[optB88-vdW] RuIrO4 (Cmmm): calculated E_gap = 0.00 eV
[HSE06] cubic MoV2Ti (No. 225): electronic density of states near the Fermi level (within about 0.2 eV) = 1.401 states/eV per atom, average electron speed at the Fermi level = 4.406 10⁵ m/s, C11 = 268.7 GPa, C12 = 163.0 GPa, C44 = -13.45 GPa
[HSE06] Sc4TeSe5 (C2), +3.6% uniaxial strain along [100], other dimensions held: calculated minimum direct band gap = 1.917 eV, hole effective mass m_h* harmonically averaged over directions = 0.365 m0, strain energy = 9.922 meV/atom, σ_uniaxial (tensile > 0) = 3.507 GPa
[TM] tetragonal Mn5VTa4 (No. 123): electronic density of states near the Fermi level (within about 0.2 eV) = 0.277 states/eV per atom
[SevenNet-0 (machine-learned potential)] Na3SeO4F (I4/mcm) (remark: without LO-TO splitting): highest optical phonon frequency at Γ = 861 cm^-1
[SG4] Cu4In4Se7S (Imm2), -1.2% uniaxial strain along [010]: strain energy = 0.698 meV/atom, σ_uniaxial (tensile > 0) = -0.771 GPa
[r2SCAN] monoclinic AlCdCsP2 (No. 12): cell volume per atom = 28.4 Å³ per atom
[r2SCAN] tetragonal CrRaS2 (No. 129), biaxially strained by +4.5% in the (001) plane: cell volume per atom = 27.4 Å³ per atom
[HSE06] trigonal Ni3Co4Ag (No. 156), biaxially strained by -0.75% in the (0001) plane (remark: doubtful: the run may have ended in a false, metastable or unconverged electronic or spin state): net magnetic moment μ = 1.31 Bohr magnetons per atom
[vdW-DF2] monoclinic W2NbS6 (No. 8) (remark: doubtful: the average over energy may be far from the value at the Fermi level itself, and can even change the other way): electronic density of states near the Fermi level (within about 0.2 eV) = 0.335 states/eV per atom
[PBEsol+SOC] trigonal Cu2UP2 (No. 164), +2.25% biaxial (10-10) strain at constant perpendicular cell length: net magnetic moment μ = 0.35 Bohr magnetons per atom
[HISS] SrMnSb2 (P4/nmm), +0.75% biaxial strain in the (001) plane: net magnetic moment μ = 0.00 Bohr magnetons per atom
[LDA] CuAl2-type In2Ag, -1.5% axial strain in the [001] direction: cell volume per atom = 20.9 Å³ per atom; vs expt.: unstrained In2Ag (I4/mcm): volume = 22.17 Å³/atom (diffraction)
[PBEsol] Ag3Rh3Ir6Al4 (Cm): calculated density = 13.69 g/cm^3, nearest-neighbor distance averaged over all atoms = 2.562 Å, a-axis length = 10.72 Å, b-axis lattice constant = 7.991 Å, c lattice constant = 7.192 Å, lattice parameter β (conventional cell) = 131.8 °
[HSE06] tetragonal ordered GaP0.875Sb0.125 (No. 121): calculated E_gap = 1.90 eV
[r2SCAN] cubic PbHfO3 (Pm-3m) (remark: doubtful): hole effective mass m_h* harmonically averaged over directions = 0.503 m0
[MACE-MPA-0 (machine-learned potential)] trigonal Mg2PbSe2Te (No. 156): cell volume per atom = 25.7 Å³ per atom
[PET-OMat-S (machine-learned potential)] trigonal Zn2TlNaP2 (No. 164): arithmetic mean of the Voigt and Reuss shear moduli = 24.56 GPa, modulus of elasticity (Hill average) = 60.95 GPa, C11 = 119.1 GPa, C12 = 37.85 GPa, C13 = 12.63 GPa, C33 = 42.41 GPa
[r2SCAN+rVV10+SOC] monoclinic C14H24Ge2 (No. 12) (remark: doubtful): m_e* = 2.47 m0
[r2SCAN+D3(BJ)] monoclinic AuPS2 (No. 6): incompressibility = 32 GPa
[WC] YCoAlGa (Cmc21) (remark: doubtful: it includes the strain energy of another functional's geometry): formation enthalpy = -0.56 eV atom⁻¹
[PBEsol] orthorhombic KCNS (No. 57), +2% axial strain in the [100] direction (remark: doubtful): hole effective mass m_h* harmonically averaged over directions = 1.493 m0
[AM05] CuMoSe4 (P-1): electronic density of states near the Fermi level (within about 0.4 eV) = 0.516 states/eV per atom
[MVS] Mn2Co4AlGe (P4/mmm): net magnetic moment μ = 1.30 Bohr magnetons per atom
[r2SCAN] rhombohedral V2MgO4 (No. 160) (remark: not the ground state; doubtful: the gap is so narrow that the bands may be crossed or inverted): calculated E_gap = 0.02 eV
[LDA] triclinic C10H14FeN4O12 (No. 2): net magnetic moment μ = 0.10 Bohr magnetons per atom
[LDA] L12 Pt3Ag (Pm-3m), +2.25% uniaxial strain along [111], other dimensions held: electronic density of states near the Fermi level (within about 0.2 eV) = 0.976 states/eV per atom, average electron speed at the Fermi level = 4.025 10⁵ m/s
[r2SCAN+rVV10] monoclinic C10H10F6ClN2P (No. 12) (remark: doubtful): hole effective mass m_h* harmonically averaged over directions = 6.081 m0
[LDA] tetragonal Sn2SeO5 (No. 114) (remark: doubtful): hole effective mass m_h* harmonically averaged over directions = 2.258 m0
[HSE06] ZnAl2SnN4 (Pm), Pm order with 62% unlike pairs: total energy with respect to the Pm configuration with 46% unlike-atom pairs = -1.084 meV/atom
[LDA] tetragonal AlNi5Se2 (No. 139): formation enthalpy = -0.44 eV atom⁻¹
[PBEsol] U4ReOsAl6 (P-3m1), +1.5% uniaxial strain along [0001]: cell volume per atom = 17.7 Å³ per atom